Q: What does r2SCAN0 give for α-SnSe (space group Pnma, #62)?
A: The volume per atom is 28.3 Å3/atom.
In the lab, SnSe (Fm-3m) shows a volume of 27.27 Å³/atom (diffraction).